First-principles data

| compound | space group | case | method | remark | theoretical band gap [eV] | expt. |
|---|---|---|---|---|---|---|
| intermetallic RbNaTlBi | - | thin film exposing the (11-20) face, about 11 Å thick (on the ordered crystal's own axes) | HSE12s | - | 0.88 | - |
| ZnTa2O6 (zinc tantalum oxide) | C2/m | - | HSE06 | - | 5.53 | ZnTa2O6 (Pbcn): band gap = 4.36 eV |
| intermetallic Ni6Ga8Al | R-3 | - | TASK | - | 0.00 | - |
| Hf2SSe3 | Pmn21 | sheet, 1 layer | HISS | - | 1.68 | bulk Hf2SSe3 (alloy, P-3m1): band gap = 1.35 eV (300 K, optical absorption edge) |
| La3ScO6 (lanthanum scandium oxide) | Amm2 | (010) slab, 4.7 Å film | HSE06 | doubtful: the cell's symmetry or starting geometry may have kept it from a lower structure | 2.20 | - |
| SiBiTe3 | P-31m | - | B1WC | - | 1.37 | SiBiTe3 (R-3): band gap = 0.25 eV (infrared absorption edge) |
| Ti2PdN (titanium palladium nitride) | P63/mmc | (11-20) slab, 7.4 Å film | PBEsol | - | 0.00 | - |
| intermetallic Nb2Rh3Zn | P4/mmm | (110) slab, 6.1 Å film | r2SCAN | - | 0.00 | - |
| GdIr2Si2 | I4/mmm | (100) surface, 6.1 Å film | HSE06 | not the ground state | 0.00 | - |
| Pd2Au4In3 | C2/c | (001) surface, 7.6 Å film | HSE06 | - | 0.00 | - |
| CsGaBiH (cesium gallium bismuth hydride) | P3m1 | - | HSE06 | - | 0.31 | - |
| TiNbAl6 | C2/m | (010) surface, 7.6 Å film | r2SCAN | - | 0.00 | - |